Computed values

- Au2InBS4 [I-4]: DFT (r2SCAN) formation enthalpy -0.29 eV atom⁻¹
- WB₂ [#166]: MACE-MPA-0 (machine-learned potential) formation enthalpy -0.36 eV atom⁻¹
- Co₅Al₃ [#229]: DFT (PBEsol) formation enthalpy -0.39 eV atom⁻¹
- Cd₄Hg₂STe₅ [#156]: PET-OMAD-S (machine-learned potential) formation enthalpy -0.29 eV atom⁻¹
- MgSc₂SeSTe₂ [#1]: MACE-MPA-0 (machine-learned potential) formation enthalpy -1.20 eV atom⁻¹
- HfSnPtSe₅S [#1]: r2SCAN+rVV10 formation enthalpy -0.78 eV atom⁻¹
- CaPbZr₂O₆ [#44]: DFT (r2SCAN) (remark: doubtful: two programs disagree under PBEsol) formation enthalpy -3.13 eV atom⁻¹
- KTlS₂ [#187]: DFT (PBEsol) formation enthalpy -0.60 eV atom⁻¹
- Mg₂LaYZn₄In₂ [#21]: rMS-RPBEl formation enthalpy -0.37 eV atom⁻¹
- AgAsSe [P-3m1]: hybrid DFT (HSE06) formation enthalpy 0.05 eV atom⁻¹
- ScTiFe₄ [#216]: MS1 (remark: doubtful) formation enthalpy -0.24 eV atom⁻¹
- SrAuCuGe₂ [#119]: DFT-LDA formation enthalpy -0.48 eV atom⁻¹
- GaAl₃N₄ [#31]: DFT (r2SCAN) formation enthalpy -1.39 eV atom⁻¹
- PdAu₃ [#139]: hybrid DFT (HSE06) (remark: doubtful: it includes the strain energy of another functional's geometry) formation enthalpy -0.12 eV atom⁻¹ [experimental value: PdAu3 (alloy, Fm-3m): formation enthalpy -32 kJ/mol (298 K, direct reaction calorimetry)]
- Pb2SnI6 [C2/m]: rVV10 formation enthalpy -0.95 eV atom⁻¹
- Ba6ZrO8 [Fm-3m]: DFT-LDA (remark: doubtful: it includes the strain energy of another functional's geometry) formation enthalpy -3.12 eV atom⁻¹
- LaZnGa₃ [#107]: hybrid DFT (HSE06) formation enthalpy -0.58 eV atom⁻¹
- Sr₃PbTe₄ [#123]: SevenNet-0 (machine-learned potential) formation enthalpy -1.43 eV atom⁻¹
- AgCuCl6 [R-3]: rVV10 (remark: doubtful: it includes the strain energy of another functional's geometry) formation enthalpy -0.39 eV atom⁻¹
- SrCa₅P₃At₃ [#8]: DFT (PBEsol) formation enthalpy -1.41 eV atom⁻¹
- HfScB₄ [#191], (1,1) superlattice: DFT (PBEsol) formation enthalpy -1.00 eV atom⁻¹
- Cs2Na2HgP2 [R-3m]: r2SCAN+D3(BJ) formation enthalpy -0.41 eV atom⁻¹
- BaAgGaSn2 [I-4m2]: DFT-LDA (remark: doubtful: it includes the strain energy of another functional's geometry) formation enthalpy -0.44 eV atom⁻¹
- chalcopyrite AgInTe₂: hybrid DFT (HSE06) (remark: doubtful: it includes the strain energy of another functional's geometry) formation enthalpy -0.42 eV atom⁻¹ [experimental value: formation enthalpy -123 kJ/mol]
- Pt₂P₃N [#4]: rSCAN (remark: doubtful: it includes the strain energy of another functional's geometry) formation enthalpy -0.44 eV atom⁻¹
- Cu₂InGaSe₄ [#82]: hybrid DFT (HSE06) formation enthalpy -0.61 eV atom⁻¹
- KLi₂Sb [#38]: SevenNet-0 (machine-learned potential) formation enthalpy -0.52 eV atom⁻¹
- TiZr₅ [#12]: RPA@r2SCAN formation enthalpy 0.12 eV atom⁻¹
- LaCu₂P₂ [#139]: DFT-LDA formation enthalpy -0.81 eV atom⁻¹
- RuAl₂ [#70]: DFT (PBEsol) formation enthalpy -0.69 eV atom⁻¹
- α-PbF2 [Pnma]: DFT (r2SCAN) formation enthalpy -2.58 eV atom⁻¹ [experimental value: formation enthalpy -664 kJ/mol (orthorhombic)]
- KCuH2 [C2/m]: DFT (r2SCAN) formation enthalpy -0.20 eV atom⁻¹